Calculated properties

With SevenNet-0 (machine-learned potential), we obtain for MgZnO2 (R-3m) an average volume per atom of 9.9 Å^3/atom. Calculations on HfSiC2 (No. 186) with PW91 yield a ΔEf of -0.08 eV/atom. With MACE-MPA-0 (machine-learned potential), we obtain for titania (No. 180) an average volume per atom of 20.2 Å^3/atom. Measurements on TiO2 (P42/mnm) find a volume of 10.39 Å³/atom (300 K, diffraction). With PBEsol, we obtain for PtIn2 (Fm-3m) (-2% biaxial strain in the (001) plane) a lowest zone-center optical phonon frequency (negative if imaginary) of 131.1 1/cm.